Calculated properties

Crystal & Space group & System & Theory & Remark & Result & lab value \\
\hline
InB3AsSb3 & P3m1 & - & DFT (PBEsol) & - & V/N 20.2 A^3/atom & - \\
CuAl4 & R-3m & - & PET-OMat-S (machine-learned potential) & - & wavenumber of the lowest-lying optical phonon at the Brillouin zone centre (negative if imaginary) 79.76 cm^-1 & - \\
VIr & No. 123 & on the lattice of VNi & HSE06 hybrid DFT & - & DOS near E_F (about ±0.2 eV) 0.695 states/eV per atom; Fermi velocity averaged over the Fermi surface 7.347 10⁵ m/s & - \\
V2CSe2 & No. 166 & - & RPA@r2SCAN & - & ΔE_f -0.70 eV/atom & - \\
SrPtSb & P63/mmc & - & BEEF-vdW & - & ΔE_f -0.93 eV/atom & - \\
HfZr2Ti3Nb3Ga3 & Cmm2 & - & LAK & - & DOS near E_F (about ±0.4 eV) 1.008 states/eV per atom & - \\
half-Heusler ZrCoAs & - & +1.2% biaxial strain in the (001) plane & DFT (PBEsol) & - & V/N 16.3 A^3/atom & - \\
KTl2InBr4 & No. 10 & -1.6% biaxial strain in the (100) plane & DFT (PBEsol) & - & wavenumber of the lowest-lying optical phonon at the Brillouin zone centre (negative if imaginary) 17.89 cm^-1; mean high-frequency relative permittivity 4.944; mean long-wavelength refractive index 2.224 & - \\
Mo2SSeTe2 & No. 160 & +1.2% biaxial strain in the (0001) plane & r2SCAN+rVV10 & without LO-TO splitting & top zone-centre optical mode 405 cm^-1 & - \\
InAl7N5As2P & Pm & - & HSE06 hybrid DFT & - & V/N 14.7 A^3/atom & - \\
CaScCu2Ga2 & No. 164 & - & r2SCAN meta-GGA & - & wavenumber of the lowest-lying optical phonon at the Brillouin zone centre (negative if imaginary) 98.41 cm^-1 & - \\
K2SnCd2Te4 & C2/m & - & HSE06 hybrid DFT & without LO-TO splitting & top zone-centre optical mode 164 cm^-1 & - \\
Ta2Fe3Ni & No. 166 & - & DFT-LDA & - & DOS near E_F (about ±0.4 eV) 1.176 states/eV per atom; electron spin polarization in an energy window around E_F 9.19 %; largest on-site spin moment 1.134 μB & - \\
Al3VO4Cl4 & No. 42 & - & HSE06+D3(BJ) & - & ΔE_f -2.49 eV/atom & - \\
PNO & No. 9 & - & DFT (PBEsol) & - & wavenumber of the lowest-lying optical phonon at the Brillouin zone centre (negative if imaginary) 210.3 cm^-1 & - \\
cubic calcium fluoride & - & +3.38% shear strain between [110] and [001] & DFT (PBEsol) & without LO-TO splitting & top zone-centre optical mode 322 cm^-1 & unstrained CaF2 (fluorite, Fm-3m): highest zone-centre phonon 320 cm⁻¹ (Raman spectroscopy) \\
Zr2ZnAl3 & No. 194 & - & HSE06 hybrid DFT & - & calculated energy band gap 0.00 eV & - \\
Ru4CoAl5 & No. 123 & - & r2SCAN meta-GGA & - & DOS near E_F (about ±0.2 eV) 0.657 states/eV per atom & - \\
LiBaP & No. 129 & - & HSE03 & - & calculated energy band gap 0.69 eV & - \\
Hf2NbSe6 & R-3 & - & vdW-DF-cx & - & V/N 23.0 A^3/atom & - \\
LiC2N2Br & C2/m & - & TASK & - & calculated minimum direct energy gap 5.982 eV & - \\
La3RhAl3Sn2 & No. 189 & - & PET-OMat-S (machine-learned potential) & - & B_0 67 GPa & - \\
PdNiGe & No. 129 & +1.5% biaxial strain in the (110) plane & rev-vdW-DF2 & - & DOS near E_F (about ±0.2 eV) 0.188 states/eV per atom & - \\
Rb2BeO2 & I4/mmm & - & BEEF-vdW & - & V/N 22.4 A^3/atom & - \\